When monoclinic calcium platinum phosphide CaPtP6 (C2/m, #12) is calculated with PET-OMat-S (machine-learned potential), the cell volume per atom is 21.4 A^3/atom. We ran r²SCAN on rock-salt InSb (Fm-3m) (at 1 GPa) and found that its cell volume per atom is 27.8 A^3/atom. Measurements on InSb (F-43m) at ambient pressure find a volume of 33.85 Å³/atom (diffraction). When tetragonal W3MoCu2Al10 intermetallic (P4/mmm, #123) (-0.5% biaxial strain in the (001) plane) is calculated with PBEsol, the cell volume per atom is 14.3 A^3/atom. We ran PBEsol on FeNi5 (P-62m) and found that its cell volume per atom is 10.5 A^3/atom. When AgLi2IrH6 (P-3m1) (-0.5% biaxial strain in the (0001) plane) is calculated with vdW-DF2, the cell volume per atom is 11.6 A^3/atom. When monoclinic Al7P6Sb (Cm, #8) (at 2 GPa) is calculated with PBEsol, the cell volume per atom is 21.0 A^3/atom. When monoclinic lead pyrotantalate (Pb2Ta2O7) (C2/m, #12) is calculated with PBEsol, the cell volume per atom is 18.0 A^3/atom. We ran SOGGA11 on monoclinic hafnium palladium silicide Hf2PdSi2 (C2/m, #12) and found that its cell volume per atom is 17.2 A^3/atom. When ZnN (F-43m) is calculated with PBEsol, the cell volume per atom is 11.5 A^3/atom. We ran PBEsol on orthorhombic scandium rhodium copper germanide Sc3RhCu2Ge3 (Amm2, #38) and found that its cell volume per atom is 15.8 A^3/atom. We ran SevenNet-0 (machine-learned potential) on α-Sr2VO4 (I4/mmm, #139) and found that its cell volume per atom is 13.7 A^3/atom. Measurements on Sr2VO4 (I4/mmm) find a volume of 13.22 Å³/atom (diffraction). We ran HSE06 on trigonal mercury zinc telluride Hg2ZnTe3 (P-3m1, #164) and found that its cell volume per atom is 26.6 A^3/atom. We ran MACE-MPA-0 (machine-learned potential) on cubic RuCrCoGa intermetallic (F-43m, #216) and found that its cell volume per atom is 12.7 A^3/atom. We ran PBEsol on trigonal barium iridium rhodium oxide BaIrRhO6 (P-31m, #162) and found that its cell volume per atom is 14.7 A^3/atom. We ran r²SCAN on spinel zinc gallate (+0.5% biaxial strain in the (001) plane) and found that its cell volume per atom is 10.4 A^3/atom. When SrFeN2 (Cmce) is calculated with r²SCAN, the cell volume per atom is 13.9 A^3/atom. We ran MACE-MPA-0 (machine-learned potential) on monoclinic rubidium sodium cadmium telluride RbNaCdTe2 (C2, #5) and found that its cell volume per atom is 36.9 A^3/atom. When GeSn2Zn3O6 (P4mm) (at 1 GPa) is calculated with r2SCAN+rVV10, the cell volume per atom is 14.2 A^3/atom. When orthorhombic C2H6Cl5SeTa (Cmc2_1, #36) (at 1 GPa) is calculated with r2SCAN+D3(BJ), the cell volume per atom is 16.0 A^3/atom. When dry ice (carbon dioxide) is calculated with LDA, the cell volume per atom is 12.4 A^3/atom. Measurements on CO2 (Pa-3) find a volume of 14.82 Å³/atom (150 K, diffraction). When orthorhombic HRhS2 (Pmn2_1, #31) (-1.6% biaxial strain in the (010) plane) is calculated with r2SCAN+rVV10, the cell volume per atom is 15.5 A^3/atom. We ran PET-MAD-S 1.6+D3(BJ) (machine-learned potential) on monoclinic gallium aluminum arsenide Ga3Al5As8 (Cm, #8) (+0.75% uniaxial strain along [001]) and found that its cell volume per atom is 22.6 A^3/atom. When corundum-type vanadium sesquioxide (at 9 GPa) is calculated with r²SCAN, the cell volume per atom is 9.7 A^3/atom. Experimentally, V2O3 (R-3c) at ambient pressure has a volume of 9.86 Å³/atom (diffraction). We ran r²SCAN on rhombohedral Mg3ZnSe2Te2 (R3m, #160) and found that its cell volume per atom is 28.6 A^3/atom. We ran r²SCAN on orthorhombic SnCdSeTe (Pmmm, #47) (at 2 GPa) and found that its cell volume per atom is 26.7 A^3/atom. When ZrS2 (P63mc) (-1% biaxial strain in the (0001) plane) is calculated with r2SCAN+D3(BJ), the cell volume per atom is 22.6 A^3/atom. When orthorhombic molybdenum vanadium sulfide Mo3VS8 (Pmm2, #25) is calculated with r2SCAN+rVV10, the cell volume per atom is 17.8 A^3/atom. When tetragonal Ta4Ru2NiAl9 intermetallic (P4mm, #99) is calculated with r²SCAN, the cell volume per atom is 15.1 A^3/atom. We ran rev-vdW-DF2 on trigonal Mo3S2Se2Te2 (P3m1, #156) and found that its cell volume per atom is 21.7 A^3/atom. We ran PBEsol on monoclinic Sn6In6P2N (C2/m, #12) and found that its cell volume per atom is 23.9 A^3/atom. We ran r²SCAN on ilmenite-type MgGeO3 (R-3) (+0.5% uniaxial strain along [0001]) and found that its cell volume per atom is 9.7 A^3/atom. Experiment gives unstrained MgGeO3 (R-3) a volume of 9.67 Å³/atom (diffraction). When orthorhombic Ga6AsSb5 (C222, #21) is calculated with PBEsol, the cell volume per atom is 27.5 A^3/atom.